We ran DFT (PBEsol) on normal spinel magnesium orthostannate in Fd-3m (remark: doubtful) and found that its hole effective mass (harmonic mean over directions) is 0.727 m₀.

We ran WC on lithium fluoride (at 12 GPa) and found that its calculated band gap is 10.00 eV. In the lab, LiF (Fm-3m) at ambient pressure shows a band gap of 13.6 eV (direct, at zone centre).

When copper is calculated with DFT (PBE), the C44 is 77.26 GPa, the ν_VRH is 0.340, the longitudinal wave velocity of the polycrystalline aggregate is 4.831 km/s, the aggregate shear-wave velocity VS is 2.380 km/s and the Debye temperature from elastic wave velocities is 347.6 K. As measured, it has a C44 of 75.6 GPa (fcc, single crystal, 298 K), a Poisson's ratio of 0.343 (A1 (fcc)), a longitudinal speed of sound of 5.01 km/s (298 K), a transverse speed of sound of 2.27 km/s (approximate) and a Debye temperature of 343 K (calorimetric, low temperature).

We ran DFT (PBEsol) on cubic Ti-Li-Al compound TiLi2Al in Fm-3m and found that its ρ_calc is 2.546 g cm⁻³, its mean nearest-neighbor separation is 2.659 Å, its lattice constant a is 6.140 Å and its Li-site bond length averaged over the 8 nearest neighbours is 2.659 Å.

We ran PET-OMAD-S (machine-learned potential) on tetragonal B3N2P in I-4m2 (remark: without LO-TO splitting) and found that its maximum zone-center phonon frequency (no LO-TO splitting) is 1013 cm^-1.

We ran DFT (PBEsol) on tetragonal Mo-Co-Cu compound MoCoCu2 in P4mm (using the TiCoCu2 cell parameters) and found that its total magnetic moment per atom is 0.04 μB per atom.

When ScAl2N3 in I-4m2 is calculated with DFT (PBEsol), the calculated band gap is 2.36 eV.

When rock-salt TiN in Fm-3m is calculated with PET-MAD-S 1.6 (machine-learned potential), the E_form is -1.99 eV atom⁻¹. Measurements on it find a formation enthalpy of -337.86 kJ/mol (298 K).

We ran DFT (PBEsol) on tetragonal Ga2AlSb3 (gallium aluminum antimonide) in I-4m2 and found that its lowest optical phonon frequency at Γ (imaginary shown as negative) is 49.30 cm^-1, its mean phonon thermal conductivity κph at a temperature of 300 K is 29.01 W m-1 K-1, its lattice thermal conductivity perpendicular to the c axis at 300 K is 31.36 W m-1 K-1 and its lattice thermal conductivity (κxx + κyy + κzz)/3 at 300 K with one isotope per element is 29.68 W m-1 K-1.

We ran DFT (PBEsol) on L12 HfAl3 in Pm-3m and found that its longitudinal wave velocity of the polycrystalline aggregate is 5.595 km/s, its aggregate shear-wave velocity VS is 3.260 km/s and its Debye temperature from elastic wave velocities is 421.4 K.

We ran PET-OMAD-S (machine-learned potential) on orthorhombic LaRu2Si2 (lanthanum ruthenium silicide) in Fmmm and found that its bulk modulus is 127 GPa.

When kotulskite (PdTe) in P63/mmc (-0.75% biaxial strain in the (0001) plane) is calculated with DFT (PBEsol), the electron-phonon resistivity at 300 K is 22.1 μΩ-cm. As measured, unstrained PdTe (NiAs-type hexagonal, P63/mmc) has a resistivity of 61.7 μΩ cm (single crystal, 300 K, four-probe resistivity).

We ran DFT (PBEsol) on antifluorite dirubidium selenide (+2.4% (001) biaxial strain) and found that its average electron effective mass is 0.31 m₀.

We ran DFT (PBE) on cubic CaMg3O4 (calcium magnesium oxide) in Pm-3m and found that its E_form is -2.66 eV atom⁻¹.

When Sc4C3 in R-3m is calculated with PET-OMat-S+D3(BJ) (machine-learned potential), the C44 is 53.28 GPa, the ν_VRH is 0.355, the longitudinal wave velocity of the polycrystalline aggregate is 7.283 km/s, the aggregate shear-wave velocity VS is 3.450 km/s and the Debye temperature from elastic wave velocities is 461.7 K.

We ran DFT (PBEsol) on rhombohedral germanium carbide in R-3m (uniaxial [0001] strain of -1.2%) and found that its average electron effective mass is 0.31 m₀.

We ran DFT-LDA on zinc-blende SiGe in F-43m (+1% (001) biaxial strain) and found that its average electron effective mass is 0.27 m₀.

When MgHgSe2 in R3m is calculated with DFT (PBEsol), the mean atomic volume is 27.5 Å³/atom.

We ran PET-MAD-S 1.6 (machine-learned potential) on fluorite-type strontium dichloride and found that its mean atomic volume is 28.4 Å³/atom. Measurements on it find a volume of 28.30 Å³/atom (diffraction).

We ran PET-OMAD-S (machine-learned potential) on diamond-cubic Ge in Fd-3m (at 3 GPa) and found that its Voigt–Reuss–Hill shear modulus is 40.22 GPa, its E_VRH is 102.8 GPa, its C11 is 115.4 GPa, its C12 is 58.36 GPa, its C44 is 50.63 GPa and its ν_VRH is 0.279. Measurements on Ge (Fd-3m) at ambient pressure find a shear modulus of 54.8 GPa, a Young's modulus of 132 GPa, a C11 of 128.35 GPa (single crystal, 298 K), a C12 of 48.3 GPa (single crystal, 298 K) and a C44 of 66.8 GPa (single crystal, 298 K). Measurements on Ge (diamond, Fd-3m) at ambient pressure find a Poisson's ratio of 0.26 (300 K).

We ran DFT (PBEsol) on tetragonal WTiC2 (tungsten titanium carbide) in P-4m2 (using the WSiC2 cell parameters) and found that its calculated band gap is 0.00 eV.

We ran PBE+D3(BJ) on hexagonal SrCdSi (strontium cadmium silicide) in P-6m2 and found that its N(E) within ~0.2 eV of EF is 0.427 states/eV per atom and its average band velocity magnitude at EF is 4.197 10⁵ m/s.

We ran DFT (PBE) on cubic diamond (carbon) (+0.8% (001) biaxial strain) and found that its hole effective mass (harmonic mean over directions) is 0.341 m₀, its E_strained − E_unstrained is 2.564 meV/atom and its direction-averaged in-plane stress σip (positive for tension) is 8.882 GPa. In experiments on unstrained C (diamond, Fd-3m), the hole mass is 0.75 m_e (300 K, density-of-states).

When ZnO in F-43m (+2% biaxial strain in the (111) plane) is calculated with DFT (PBEsol), the bulk modulus is 132 GPa. Experiment gives unstrained ZnO (hexagonal, P63mc) a bulk modulus of 143 GPa (293 K, polycrystal average from single-crystal data).